Computed values

compound	symmetry	system	theory	computed band gap [eV]	experimental value
LiNiH₂	P4/mmm	-	HSEsol	0.0	-
c-BN	-	under 12 GPa	DFT-HSE06	6.0	BN (zincblende, F-43m) at ambient pressure: band gap = 6.4 eV (300 K, indirect)
alpha-CaF₂	-	-	DFT (LDA)	7.4	band gap = 12.0 eV (298 K)
cubic SrCl₂	-	-	GW (G0W0 from PBE)	7.7	band gap = 7.5 eV (Cl K and L2)